Simulation summary

compound  space group  case  method  remark  result  expt.
Ir₂LaBaGe₂  No. 99  -  DFT-r2SCAN  -  density of states within about 0.2 eV of the Fermi level 0.575 states/eV per atom; Drude plasma energy (mean over directions) 2.240 eV; Drude plasma energy (in the basal plane) 2.369 eV; Drude plasma energy (along c) 1.958 eV; resistivity times mean free path, ρλ (mean over directions) 34.34 10⁻¹⁶ Ω m²; resistivity times mean free path, ρλ (in the basal plane) 30.70 10⁻¹⁶ Ω m²  -
InCu₃Zr₄  No. 123  -  BEEF-vdW  -  density of states within about 0.2 eV of the Fermi level 1.121 states/eV per atom  -
ZnNiMg₂  No. 225  -  MS2  -  density of states within about 0.2 eV of the Fermi level 0.377 states/eV per atom; mean Fermi velocity 8.639 10⁵ m/s  -
YPb2  Cmcm  -1.5% biaxial strain in the (100) plane  DFT-PBEsol  -  density of states within about 0.2 eV of the Fermi level 0.518 states/eV per atom; energy relative to the unstrained cell 3.748 meV/atom; mean in-plane stress, positive in tension -1.346 GPa  -
CdCa₄Ba  No. 123  (001)-plane biaxial strain: +3%  DFT (LDA)  -  density of states within about 0.2 eV of the Fermi level 1.099 states/eV per atom; mean in-plane stress, positive in tension 0.816 GPa  -
ordered Ba₂Zn₀.₅Cd₀.₅  No. 65  (001)-plane biaxial strain: -1.5%  r2SCAN+SOC  -  density of states within about 0.2 eV of the Fermi level 1.020 states/eV per atom; energy relative to the unstrained cell 2.027 meV/atom; mean in-plane stress, positive in tension -0.476 GPa  -
ZrTe  No. 187  +1.5% [112̄0] uniaxial strain  DFT-r2SCAN  -  density of states within about 0.2 eV of the Fermi level 0.144 states/eV per atom; energy relative to the unstrained cell 1.438 meV/atom; uniaxial stress, positive in tension 1.331 GPa  -
CGeSi3  R3m  -  vdW-DF3-opt1  -  density of states within about 0.2 eV of the Fermi level 0.118 states/eV per atom  -
SnAuRuTi  No. 119  -  OFR2  -  density of states within about 0.2 eV of the Fermi level 0.882 states/eV per atom; mean Fermi velocity 2.322 10⁵ m/s  -
PtNi  R-3m  -  r2SCAN+rVV10  -  density of states within about 0.2 eV of the Fermi level 0.614 states/eV per atom; mean Fermi velocity 5.558 10⁵ m/s; spin polarisation near the Fermi level -42.51 %; largest spin moment on one atom 0.977 μB  Ni0.5Pt0.5 (alloy, Fm-3m): ordered moment = 0.28 μB (for Ni, magnetic diffuse neutron scattering)
AuAs  No. 139  cell parameters taken from AuSb  WC  -  density of states within about 0.2 eV of the Fermi level 0.410 states/eV per atom; mean Fermi velocity 8.553 10⁵ m/s  -
InTiSi  No. 63  -  DFT-PBEsol  -  density of states within about 0.2 eV of the Fermi level 0.490 states/eV per atom; shear modulus (Hill average) 54.03 GPa; Young's modulus (Hill average) 139.0 GPa; Drude plasma energy (mean over directions) 4.153 eV; resistivity times mean free path, ρλ (mean over directions) 16.08 10⁻¹⁶ Ω m²; Poisson's ratio (Hill average) 0.286  -
Cu₂RuW  No. 38  -  DFT-HSE06  -  density of states within about 0.2 eV of the Fermi level 0.533 states/eV per atom  -
YPdCdGe2  I-4m2  -  r2SCAN+SOC  -  density of states within about 0.2 eV of the Fermi level 0.213 states/eV per atom  -
In₂AuPd  No. 225  -  SCAN  -  density of states within about 0.2 eV of the Fermi level 0.248 states/eV per atom; mean Fermi velocity 11.48 10⁵ m/s  -
fluorite-type CoSi₂  -  +3% biaxial (110) strain at constant perpendicular cell length  DFT (LDA)  -  density of states within about 0.2 eV of the Fermi level 0.367 states/eV per atom; mean Fermi velocity 7.086 10⁵ m/s; energy relative to the unstrained cell 29.47 meV/atom; mean in-plane stress, positive in tension 11.82 GPa  -
Au₄Ti  No. 87  (110)-plane biaxial strain: +2.4%  DFT (LDA)  doubtful: the average over energy may be far from the value at the Fermi level itself, and can even change the other way  density of states within about 0.2 eV of the Fermi level 0.716 states/eV per atom  -
GaPt₂CaSr  No. 44  -  DFT (LDA)  -  density of states within about 0.2 eV of the Fermi level 0.404 states/eV per atom  -
Au₄Pt  No. 87  (100)-plane biaxial strain: -1.5%  DFT-PBEsol  -  density of states within about 0.2 eV of the Fermi level 0.327 states/eV per atom; energy relative to the unstrained cell 3.222 meV/atom; mean in-plane stress, positive in tension -2.179 GPa  -
InAuPtBa  No. 160  -  LDA (VWN)  -  density of states within about 0.2 eV of the Fermi level 0.489 states/eV per atom; mean Fermi velocity 6.302 10⁵ m/s  -
Pd₄Si  No. 65  -  r2SCAN+SOC  -  density of states within about 0.2 eV of the Fermi level 0.388 states/eV per atom  -
Au3Pd2  Immm  -  rev-vdW-DF2  -  density of states within about 0.2 eV of the Fermi level 0.402 states/eV per atom  -
VTi₄C₄  No. 87  cell parameters taken from Ti₄HfC₄  SCAN  -  density of states within about 0.2 eV of the Fermi level 0.541 states/eV per atom  -
GaIrGe  No. 216  cell parameters taken from CoGaGe  SCAN  -  density of states within about 0.2 eV of the Fermi level 0.431 states/eV per atom; mean Fermi velocity 8.874 10⁵ m/s  -
Pd2Cd5Cu  Cmmm  on the lattice of Pd2Cd5Au  AM05  -  density of states within about 0.2 eV of the Fermi level 0.333 states/eV per atom  -
La2Pd2PSbO2  P4mm  -  DFT-r2SCAN  -  density of states within about 0.2 eV of the Fermi level 0.412 states/eV per atom; shear modulus (Hill average) 35.92 GPa; Young's modulus (Hill average) 94.44 GPa; elastic constant C11 157.1 GPa; elastic constant C12 58.76 GPa; elastic constant C13 67.66 GPa  -
BiRhLaO₆  No. 149  -  DFT-r2SCAN  -  density of states within about 0.2 eV of the Fermi level 0.384 states/eV per atom; spin polarisation near the Fermi level -97.53 %; largest spin moment on one atom 0.567 μB  -
Hf₂N  No. 164  -  DFT-r2SCAN  -  density of states within about 0.2 eV of the Fermi level 0.668 states/eV per atom; mean Fermi velocity 3.380 10⁵ m/s; Drude plasma energy (mean over directions) 4.186 eV; Drude plasma energy (in the basal plane) 4.050 eV; Drude plasma energy (along c) 4.445 eV; resistivity times mean free path, ρλ (mean over directions) 11.91 10⁻¹⁶ Ω m²  -
SnInZr₂  No. 123  -  WC  -  density of states within about 0.2 eV of the Fermi level 0.576 states/eV per atom; mean Fermi velocity 4.951 10⁵ m/s  -
ZnPdRhAl  No. 216  -  DFT-HSE06  -  density of states within about 0.2 eV of the Fermi level 0.283 states/eV per atom; mean Fermi velocity 7.237 10⁵ m/s  -
Al₃Co₄Si  No. 123  -  DFT-PBEsol  -  density of states within about 0.2 eV of the Fermi level 0.506 states/eV per atom; spin polarisation near the Fermi level 21.63 %; shear modulus (Hill average) 107.8 GPa; Young's modulus (Hill average) 274.2 GPa; elastic constant C11 309.6 GPa; elastic constant C12 147.4 GPa  -
MoSi2-type PdTi₂  -  (100)-plane biaxial strain: -4.5%  DFT-PBEsol  -  density of states within about 0.2 eV of the Fermi level 0.827 states/eV per atom; mean Fermi velocity 3.389 10⁵ m/s; energy relative to the unstrained cell 42.96 meV/atom; mean in-plane stress, positive in tension -7.965 GPa  -